Simulation summary

## Cu2CdSiS4 (space group C2)
HSE06 results
calculated band gap: 2.53 eV
experimental value: Cu2CdSiS4 (Pmn21): optical gap 2.52 eV (at an unstated temperature, by diffuse reflectance spectroscopy)